First-principles data

## TiWRu$_{6}$ (space group P4/mmm)
PBEsol results
remark: without LO-TO splitting
highest-frequency Γ mode without LO–TO splitting: 235 cm-1

## ordered Ge$_{0.5}$Si$_{3.5}$C (space group R3m), (0001) plane strained biaxially by -1%
r2SCAN results
remark: without LO-TO splitting
highest-frequency Γ mode without LO–TO splitting: 755 cm-1

## SiS$_{2}$ (silicon(IV) sulfide) (space group P3$_{2}$21), external pressure of 4.5 GPa
LDA results
remark: without LO-TO splitting
highest-frequency Γ mode without LO–TO splitting: 559 cm-1
lab value: SiS2 (bulk chain structure of edge-sharing tetrahedra, Ibam) at ambient pressure: highest zone-centre phonon = 630 cm⁻¹ (Raman)

## Ba$_{2}$SeH$_{2}$ (space group I4/mmm), (100) plane strained biaxially by -1%
HISS results
remark: without LO-TO splitting
highest-frequency Γ mode without LO–TO splitting: 896 cm-1

## MgNi$_{2}$In (space group P4/mmm)
SOGGA results
remark: without LO-TO splitting
highest-frequency Γ mode without LO–TO splitting: 308 cm-1

## TaNb$_{2}$AsP$_{2}$ (space group Imm2)
PET-OMAD-S (machine-learned potential) results
remark: without LO-TO splitting
highest-frequency Γ mode without LO–TO splitting: 379 cm-1

## CsLiCdS$_{2}$ (space group P3m1)
PET-MAD-S 1.6 (machine-learned potential) results
remark: without LO-TO splitting
highest-frequency Γ mode without LO–TO splitting: 320 cm-1

## Ba$_{2}$AlNbO$_{6}$ (barium aluminum niobate) (space group Fm-3m), +1.2% strain applied along the [111] axis
PBEsol results
remark: without LO-TO splitting
highest-frequency Γ mode without LO–TO splitting: 752 cm-1

## Pb4S2SeTe (space group C2/m)
PET-OMat-S (machine-learned potential) results
remark: without LO-TO splitting
highest-frequency Γ mode without LO–TO splitting: 174 cm-1

## ordered TaGe$_{0.5}$Si$_{1.5}$ (space group C2)
MACE-MPA-0 (machine-learned potential) results
remark: without LO-TO splitting
highest-frequency Γ mode without LO–TO splitting: 331 cm-1

## ordered Mg$_{0.5}$Zn$_{0.5}$Se (space group Pmn2$_{1}$)
PET-OMat-S+D3(BJ) (machine-learned potential) results
remark: without LO-TO splitting
highest-frequency Γ mode without LO–TO splitting: 320 cm-1

## BaLiCuSi (space group R3m)
PET-MAD-S 1.6 (machine-learned potential) results
remark: without LO-TO splitting
highest-frequency Γ mode without LO–TO splitting: 432 cm-1